* Ni8VAs2 [Immm, no. 71]: GGA-PBEsol shear modulus G 62 GPa, elastic modulus (E) 168 GPa
* Be3SrO4 [P-62c, no. 190]: r²SCAN shear modulus G 85 GPa, elastic modulus (E) 214 GPa
* InPd2Ti2 [P4/mbm, no. 127]: r²SCAN shear modulus G 41 GPa, elastic modulus (E) 114 GPa
* Sr3MgTcO6 [R-3c]: r²SCAN shear modulus G 66 GPa, elastic modulus (E) 166 GPa
* GaMnNi2 [I4/mmm, no. 139]: GGA-PBEsol shear modulus G 74 GPa, elastic modulus (E) 197 GPa
* 2H-Ge0.5Si0.5: r²SCAN+rVV10 shear modulus G 64 GPa, elastic modulus (E) 153 GPa
* V2P [P-62m]: r²SCAN shear modulus G 108 GPa, elastic modulus (E) 280 GPa
* KP3I4 [P-1, no. 2]: r²SCAN+rVV10 shear modulus G 5 GPa, elastic modulus (E) 12 GPa
* Zn2Be6Fe5 [R-3m, no. 166]: GGA-PBEsol shear modulus G 110 GPa, elastic modulus (E) 267 GPa
* VSrO3 [P6_3/mmc, no. 194]: r²SCAN shear modulus G 67 GPa, elastic modulus (E) 174 GPa; vs observed: VSrO3 (Pm-3m): shear modulus 90 GPa, Young's modulus 224 GPa
* Sb2B9N9 [P321, no. 150]: r²SCAN+rVV10 shear modulus G 64 GPa, elastic modulus (E) 157 GPa
* Al12Ni7Na10O36 [C2/m, no. 12]: r²SCAN shear modulus G 80 GPa, elastic modulus (E) 199 GPa
* Ti8Co2CuC8 [P4/nmm]: r²SCAN shear modulus G 158 GPa, elastic modulus (E) 389 GPa
* Co2Sr3O6 [Ccce, no. 68]: r²SCAN+U shear modulus G 59 GPa, elastic modulus (E) 151 GPa
* IrOsTi3 [P4/mmm, no. 123]: r²SCAN shear modulus G 121 GPa, elastic modulus (E) 307 GPa
* ScAlB2O6 [R-3, no. 148]: r²SCAN shear modulus G 112 GPa, elastic modulus (E) 284 GPa